| Compound | Space group | Theory | Remark | Volume [Å³ per atom] | lab value |
|---|---|---|---|---|---|
| titanite (calcium titanium silicate) | C2/c | BEEF-vdW | - | 12 | volume 12.44 Å³/atom (diffraction) |
| Th2Cu3K3S7 | Cmcm | vdW-DF3-opt2 | - | 23 | Th2Cu3K3S7 (Pbcn): volume 23.32 Å³/atom (273 K, diffraction) |
| ErFeO3 (erbium orthoferrite) | Pnma | r²SCAN+D3 | - | 11 | volume 11.15 Å³/atom (diffraction) |
| B20 AlPt | - | DFT-r2SCAN | - | 15 | - |
| In(OH)3 (indium(III) hydroxide) | R-3 | revPBE | - | 10 | - |
| α-FeP4 | P21/c | HSEsol | - | 14 | FeP4 (C2221): volume 14.13 Å³/atom (diffraction) |
| Tl2Cd2(SO4)3 (thallium cadmium sulfate) | P213 | r²SCAN+D3 | D3 may have made this false | 15 | volume 14.69 Å³/atom (diffraction) |
| covellite CuS | P63/mmc | revPBE+D3 | - | 16 | volume 16.96 Å³/atom (295 K, diffraction) |
| tetragonal trinickel phosphide | - | DFT-PBE | - | 11 | volume 10.98 Å³/atom (diffraction) |
| Ba2TiGe2O8 (barium titanium germanate) | Cmm2 | r²SCAN0 | - | 16 | volume 15.61 Å³/atom (diffraction) |
| In3Ru | P42/mnm | vdW-DF2 | - | 26 | - |
| In2BaO4 | P21/c | rev-vdW-DF2 | - | 15 | volume 14.68 Å³/atom (diffraction) |
| perovskite YTiO3 | Pnma | HSE06+D3 | - | 11 | volume 11.55 Å³/atom (293 K, diffraction) |
| alpha-strontium orthophosphate | R-3m | r²SCANh | - | 13 | volume 12.76 Å³/atom (300 K, diffraction) |
| monoclinic cerium(III) phosphate | - | RPBE | - | 13 | volume 12.37 Å³/atom (diffraction) |
| half-Heusler BiPdLa | - | HSEsol | - | 27 | - |
| BaMnF4 (barium manganese fluoride) | Cmc21 | revTPSS | - | 16 | volume 15.93 Å³/atom (245 K, diffraction) |
| rhombohedral cesium germanium tribromide | - | DFT-PBEsol | - | 34 | - |
| MnCu6La4S10 | P-1 | rVV10 | - | 20 | volume 19.36 Å³/atom (diffraction) |
| Ni2In-type GaPtMn | - | OFR2 | - | 15 | volume 15.08 Å³/atom (diffraction) |
| Ir3Ge7-type molybdenum antimonide | - | DFT-r2SCAN | - | 22 | - |
| Hf3Si2 | P4/mbm | DFT-r2SCAN | - | 18 | - |
| defect chalcopyrite zinc gallium selenide | I-4 | LAK | - | 25 | - |
| ScCl3 (scandium(III) chloride) | R-3 | BEEF-vdW | - | 28 | volume 26.11 Å³/atom (293 K, diffraction) |
| Heusler AlZrPd2 | Fm-3m | HSE06+D3 | - | 16 | - |
| zincochromite (zinc chromite) | - | DFT-r2SCAN | - | 10 | volume 10.32 Å³/atom (298 K, diffraction) |
| Ga3Nb5 | I4/mcm | DFT-PBE | - | 17 | volume 16.78 Å³/atom (diffraction) |
| SnSr2S3F2 | Pnma | rev-vdW-DF2 | - | 21 | volume 20.79 Å³/atom (diffraction) |
| Fe3Al2Si4 | Cmcm | r²SCAN-L | - | 12 | volume 12.81 Å³/atom (293 K, diffraction) |
| matlockite-type strontium chlorofluoride | P4/nmm | B3LYP | - | 21 | volume 19.74 Å³/atom (diffraction) |
| SbTeI (antimony telluroiodide) | C2/m | AM05 | - | 39 | volume 34.63 Å³/atom (diffraction) |
| Cr2SiO4 (chromium(II) orthosilicate) | Fddd | MS2 | - | 11 | volume 10.89 Å³/atom (diffraction) |